Calculated properties

Compound & Symmetry & System & Method & Remark & Computed E$_g$^dir [eV] & expt. \\
\hline
tetragonal Li$_2$EuGeS$_4$ & I-42m & - & PBE0 & - & 2.99 & - \\
Mn2Mo3O8 & P63mc & - & HSE & - & 2.68 & - \\
tetragonal Cd$_{12}$Ge$_{17}$B$_8$O$_{58}$ & P-4 & - & rVV10 & - & 1.76 & - \\
cubic Dy$_2$O$_3$ & Ia-3 & - & r2SCAN0 & 4f levels left out & 6.58 & band gap 4.9 eV \\
triclinic K$_2$Au$_2$SnS$_4$ & P-1 & on the r2SCAN+rVV10 structure & PBEsol-1/2 & - & 2.75 & - \\
dimorphite (As4S3) & Pnma & - & r²SCAN & - & 2.37 & - \\
monoclinic Ba$_6$SbB$_3$S$_{12}$ & P2$_1$/c & on the r2SCAN+rVV10 structure & B3LYP & it relaxed far from the starting structure & 3.86 & - \\
alabandite (MnS) & - & - & r2SCAN0 & - & 4.82 & - \\
tetragonal TlInSe$_2$ & - & on the r2SCAN+rVV10 structure & QSGW & - & 1.90 & smallest direct gap 1.36 eV (TlSe type, single crystal, forbidden direct transition fit, optical absorption) \\
MnGeP$_2$ chalcopyrite & - & on the r2SCAN structure & G₀W₀@r2SCAN+U & - & 2.40 & - \\
monoclinic Tl$_2$TeI$_6$ & P2$_1$/c & - & HSE06, corrected for spin-orbit coupling & - & 2.07 & optical gap 1.47 eV (optical) \\
β-UO$_3$ & - & - & HSE06, corrected for spin-orbit coupling & - & 2.93 & band gap 2.17 eV (experimental value quoted from Idriss) \\